Computed values

Task: estimate the AM05 result for calcite-type vanadium borate.
Answer: spin magnetic moment μ_S on the vanadium atom 1.56 μB

In the lab, GaAsO4 (P3121) shows a C11 of 59.32 GPa (single crystal, Brillouin spectroscopy) and a C12 of 21.1 GPa (single crystal, Brillouin spectroscopy).
Task: estimate the LAK result for quartz-type gallium arsenate.
Answer: shear modulus (isotropic average) 23.4 GPa, E_iso 58.3 GPa, ν (polycrystalline) 0.249, C11 57.3 GPa, C12 18.6 GPa and C13 27.4 GPa

As measured, Ga2GeNa2S6 (Fdd2) has a volume of 23.31 Å³/atom (293 K, diffraction).
Task: estimate the B3LYP result for Ga₂GeNa₂S₆ (space group Fdd2).
Answer: V/N 25.2 Å^3/atom

Measurements on GdB6 (Pm-3m) find a Young's modulus of 209 GPa (polycrystal, 96.7% dense), a C11 of 467 GPa (single crystal, 200 K, ultrasonic) and a C12 of 51 GPa (single crystal, 200 K, ultrasonic).
Task: estimate the r2SCAN+D4 result for gadolinium hexaboride (GdB₆) (space group Pm3̄m).
Answer: shear modulus (isotropic average) 105 GPa, E_iso 264 GPa, ν (polycrystalline) 0.258, C11 498 GPa, C12 23.8 GPa and C13 23.8 GPa

In experiments on NaNO2 (Imm2), the bulk modulus is 21.9 GPa (single crystal, diamond-anvil single-crystal XRD).
Task: estimate the RPBE result for ferroelectric sodium nitrite.
Answer: bulk modulus B_0 19 GPa

Q: What does BLYP give for KTP-type thallium titanyl phosphate?
A: The computed direct gap E_g^dir is 2.81 eV.

Q: What does rVV10 give for olivine-type lithium nickel phosphate (remark: without LO-TO splitting)?
A: The highest-frequency Γ mode without LO–TO splitting is 1048 1/cm.

In experiments on MgFe2O4 (spinel, Fd-3m), the ordered moment is 3.89 μB (for Fe, Fe3+ on tetrahedral A site, 14 mol% Mg on A sites, neutron diffraction).
Q: What does r2SCAN+D3 give for inverse spinel magnesium ferrite (space group Imma) (remark: D3 may have made this false)?
A: The spin magnetic moment μ_S on the iron atom is 3.79 μB.

As measured, KSb (P21/c) has a = 7.156, b = 6.917, c = 13.355 Å (diffraction, on the paper's own axes).
Task: estimate the PBEsol result for KSb (space group P2₁/c).
Answer: cell length a 7.126 Å, cell parameter along the b axis 6.942 Å and c lattice constant 13.296 Å

Task: estimate the r2SCANh result for ClF₆Na₃Sn₂ (space group R3̄c) (structure relaxed at the r²SCAN level).
Answer: computed direct gap E_g^dir 4.50 eV

In experiments on NaI (Fm-3m), the shear modulus is 8.5 GPa (polycrystal, 298 K), the Young's modulus is 21.85 GPa (NaCl structure, polycrystal, 298 K, Voigt-Reuss-Hill average of single-crystal constants, from single-crystal elastic constants), the Poisson's ratio is 0.274 (298.15 K), the C11 is 30.07 GPa (cubic, single crystal, 300 K) and the C12 is 8.8 GPa (NaCl structure, single crystal, 298 K, adiabatic, ultrasonic).
Q: What does r2SCAN0 give for sodium iodide (NaI) (space group Fm3̄m)?
A: The shear modulus (isotropic average) is 10.0 GPa, the E_iso is 25.1 GPa, the ν (polycrystalline) is 0.253, the C11 is 35.0 GPa, the C12 is 7.9 GPa and the C13 is 7.9 GPa.

Task: estimate the r2SCAN+rVV10 result for O'3-NaNiO2 (space group C2/m).
Answer: formation energy -1.45 eV/atom

Q: What does PBE+U give for ilmenite-type nickel titanate (remark: of the electrons alone, at long wavelengths)?
A: The index of refraction is 2.40 and the birefringence Δn is 0.214.

Task: estimate the HLE17 result for pyrite-type osmium ditelluride (structure relaxed at the r²SCAN level).
Answer: computed bandgap 0.23 eV

Experiment gives CePO4 (P21/c) a formation enthalpy of -1964 kJ/mol (powder, 298 K, oxide melt solution calorimetry).
Task: estimate the LDA result for monazite cerium phosphate.
Answer: formation energy -3.23 eV/atom

Q: What does PBE0 give for scacchite (MnCl2) (space group R-3m) (remark: in its own antiferromagnetic order)?
A: The total magnetic moment per atom is 0.00 μB/atom.

As measured, SiP2 (Pa-3) has a = 5.704 Å (cubic pyrite-type, powder X-ray diffraction).
Q: What does HSE06 give for pyrite-type silicon diphosphide?
A: The cell length a is 5.689 Å.

Experimentally, Mn2B (I4/mcm) has a formation enthalpy of -91.6 kJ/mol (tetragonal, 298 K).
Q: What does LDA give for tetragonal dimanganese boride (space group I4/mcm)?
A: The formation energy is -0.44 eV/atom.

Experimentally, CdSe (P63mc) has a zone-centre TO phonon of 169 cm⁻¹ (wurtzite, 300 K, E1).
Q: What does r2SCAN+D3 give for hexagonal cadmium selenide (remark: the highest polar mode's)?
A: The Γ-point TO mode frequency is 170 1/cm.

Q: What does QSGW give for wulfenite (PbMoO4) (space group I41/a) (on the r2SCAN structure)?
A: The computed bandgap is 4.95 eV.

Task: estimate the MS2 result for hexagonal perovskite Ba₅Nb₄O₁₅.
Answer: formation energy -3.04 eV/atom

Q: What does r2SCAN0 give for goslarite (ZnSO₄·7H₂O)?
A: The V/N is 8.8 Å^3/atom.

Measurements on Ge (Fd-3m) find a zone-centre TO phonon of 300 cm⁻¹ (300 K, Raman) and a zone-centre LO phonon of 300 cm⁻¹ (diamond, degenerate with TO).
Task: estimate the r2SCAN0 result for alpha-germanium.
Answer: Γ-point TO mode frequency 312 1/cm and zone-centre longitudinal optic mode frequency 312 1/cm

Q: What does rVV10 give for EuVO4 (space group I41/amd)?
A: The V/N is 14.4 Å^3/atom.